DFT results

formula & space group & case & theory & remark & result & experiment \\
\hline
MgCd2HgTe4 & No. 6 & - & DFT-HSE06 & - & computed largest energy gap near the Fermi level 1.284 eV; computed gap between the highest occupied and lowest unoccupied levels 1.284 eV & - \\
double perovskite NaLa2RuO6 & - & rhenium replacing ruthenium (Re_Ru), substitution level 1/4 & r2SCANh & not the ground state; doubtful & computed largest energy gap near the Fermi level 0.843 eV & - \\
Sc2CrH6 & No. 225 & - & DFT-HSE06 & - & computed largest energy gap near the Fermi level 1.446 eV; computed gap between the highest occupied and lowest unoccupied levels 1.446 eV & - \\
K2CdN12 & C2/m & neutral O interstitial, 45-atom cell & DD-RSH-CAM & doubtful & computed largest energy gap near the Fermi level 5.095 eV & - \\
PdSe6Cl2 & P21/c & Sb substituting for Se (site 1 of 3), 1 in 24 & DD-r2SCANH & - & computed largest energy gap near the Fermi level 1.537 eV; computed gap between the highest occupied and lowest unoccupied levels 1.537 eV; net spin magnetization integrated over the cell 1 μ_B; maximum local spin moment 0.369 μ_B & - \\
InGaBP3 & Imm2 & neutral In interstitial, 30-atom cell & MVS & - & computed largest energy gap near the Fermi level 0.388 eV; computed gap between the highest occupied and lowest unoccupied levels 0.000 eV & - \\
Sr3CaIrO6 & No. 167 & chlorine replacing oxygen (Cl_O), substitution level 1/24 & GW (G0W0 from r2SCAN) & - & computed largest energy gap near the Fermi level 2.161 eV & - \\
InGaZnO4 & R3m & - & DFT-HSE06 & - & computed largest energy gap near the Fermi level 2.969 eV; computed gap between the highest occupied and lowest unoccupied levels 2.969 eV & InGaZnO4 (R-3m): band gap = 3.5 eV (single crystal) \\
CdHg2SeTe2 & C2 & - & DFT-HSE06 & - & computed largest energy gap near the Fermi level 1.708 eV; computed gap between the highest occupied and lowest unoccupied levels 1.708 eV & - \\
InSiTe3 & No. 162 & molybdenum replacing indium (Mo_In), substitution level 1/6 & r2SCAN0 & - & computed largest energy gap near the Fermi level 1.849 eV; computed gap between the highest occupied and lowest unoccupied levels 1.849 eV; net spin magnetization integrated over the cell 3 μ_B; maximum local spin moment 2.545 μ_B & - \\
stannite copper cadmium tin sulphide & - & sodium replacing cadmium (Na_Cd), substitution level 1/4 & DFT-HSE06 & - & computed largest energy gap near the Fermi level 1.247 eV; computed gap between the highest occupied and lowest unoccupied levels 0.000 eV & undoped Cu2CdSnS4 (tetragonal, I-42m): band gap = 1.4 eV \\
pyrite-type GeN2 & No. 205 & - & DFT-HSE06 & - & computed largest energy gap near the Fermi level 3.897 eV; computed gap between the highest occupied and lowest unoccupied levels 3.897 eV & - \\
Sc3Cd2InO8 & No. 8 & - & DFT-HSE06 & - & computed largest energy gap near the Fermi level 3.252 eV; computed gap between the highest occupied and lowest unoccupied levels 3.252 eV & - \\
Ge5Si3 & No. 6 & gallium replacing silicon (Ga_Si) (site 2 of 3), substitution level 1/24 & DFT-HSE06 & doubtful: the cell isn't fully relaxed & computed largest energy gap near the Fermi level 0.682 eV; computed gap between the highest occupied and lowest unoccupied levels 0.000 eV & - \\
Ga3Al5As8 & No. 25 & - & DFT-PBEsol & - & computed largest energy gap near the Fermi level 1.200 eV; computed gap between the highest occupied and lowest unoccupied levels 1.200 eV & - \\
WMoSSe3 & No. 25 & antimony replacing sulfur (Sb_S), substitution level 1/8 & DD-PBE0 & doubtful: the k-mesh, or the interpolation on it, may be too coarse & computed largest energy gap near the Fermi level 0.851 eV; net spin magnetization integrated over the cell 1 μ_B; maximum local spin moment 0.103 μ_B & - \\
TiAgF6 & No. 2 & - & DFT-HSE06 & doubtful & computed largest energy gap near the Fermi level 2.537 eV & - \\
α-sodium tetrahydroaluminate & - & neutral vacant sodium site (Va_Na), supercell of 60 atoms & DFT-r2SCAN & - & computed largest energy gap near the Fermi level 5.090 eV; computed gap between the highest occupied and lowest unoccupied levels 0.000 eV & - \\
fergusonite yttrium orthotantalate & No. 15 & lithium replacing tantalum (Li_Ta), substitution level 1/8 & DD-PBE0 & doubtful & computed largest energy gap near the Fermi level 3.055 eV & undoped YTaO4 (C2/c): band gap = 5.0 eV (transmittance) \\
ZnAl2Se3Te & P1 & Ag substituting for Zn, 1 in 5 & r2SCAN+D3(BJ) & - & computed largest energy gap near the Fermi level 2.136 eV; computed gap between the highest occupied and lowest unoccupied levels 0.165 eV & - \\
Y2Sc3InN6 & No. 5 & arsenic replacing nitrogen (As_N) (site 1 of 3), substitution level 1/18 & r2SCAN+D3(BJ) & - & computed largest energy gap near the Fermi level 0.761 eV; computed gap between the highest occupied and lowest unoccupied levels 0.761 eV & - \\
Pb5SnS3Se3 & No. 25 & - & optPBE-vdW & - & computed largest energy gap near the Fermi level 0.205 eV; computed gap between the highest occupied and lowest unoccupied levels 0.205 eV & - \\
InAl6P7 & No. 119 & - & r2SCAN+D3(BJ) & - & computed largest energy gap near the Fermi level 1.779 eV; computed gap between the highest occupied and lowest unoccupied levels 1.779 eV & - \\
Ba3CaSe4 & Cmmm & Sb substituting for Se (next to 5 Ba and 1 Ca), 1 in 16 & GW (G0W0 from r2SCAN) & doubtful & computed largest energy gap near the Fermi level 1.036 eV & - \\
Rb3ScBr6 & No. 148 & - & DD-RSH-CAM & - & computed largest energy gap near the Fermi level 7.060 eV; computed gap between the highest occupied and lowest unoccupied levels 7.060 eV & - \\
K2ZnGe2O6 & No. 20 & aluminum replacing zinc (Al_Zn), substitution level 1/4 & PBEsol+D3 & - & computed largest energy gap near the Fermi level 2.998 eV; computed gap between the highest occupied and lowest unoccupied levels 0.000 eV & - \\
InGa6N7 & No. 146 & neutral vacant gallium site (Va_Ga) (site 2 of 2), supercell of 28 atoms & DFT-HSE06 & doubtful & computed largest energy gap near the Fermi level 1.045 eV & - \\
AgSnAsTe3 & No. 11 & - & optB88-vdW & - & computed largest energy gap near the Fermi level 0.401 eV; computed gap between the highest occupied and lowest unoccupied levels 0.401 eV & - \\
LiAl5O8 & P4332 & - & PBE0-1/3 & - & computed largest energy gap near the Fermi level 9.075 eV; computed gap between the highest occupied and lowest unoccupied levels 9.075 eV & - \\
Cu2CdGeS2Te2 & No. 42 & oxygen replacing sulfur (O_S), substitution level 1/8 & DFT-HSE06 & - & computed largest energy gap near the Fermi level 0.712 eV; computed gap between the highest occupied and lowest unoccupied levels 0.712 eV & - \\
Sc2TiVO6 & No. 146 & neutral vacant vanadium site (Va_V), supercell of 40 atoms & DFT-HSE06 & not the ground state; doubtful: the run may have ended in a false, metastable or unconverged electronic or spin state & computed largest energy gap near the Fermi level 1.985 eV; computed gap between the highest occupied and lowest unoccupied levels 0.000 eV; maximum local spin moment 1.788 μ_B & - \\
Mg2Ga3AlO8 & C2/m & - & DFT-HSE06 & - & computed largest energy gap near the Fermi level 4.913 eV; computed gap between the highest occupied and lowest unoccupied levels 4.913 eV & - \\